Q: What does PET-MAD-S 1.6 (machine-learned potential) give for MoNTi [I41md, no. 109]?
A: The V/N is 12 A^3/atom.

Task: estimate the PET-OMat-S (machine-learned potential) result for Co6MgP4 [P-6m2, no. 187].
Answer: V/N 11 A^3/atom
Experiment gives Co6MgP4 (P-6m2) a volume of 11.62 Å³/atom (diffraction).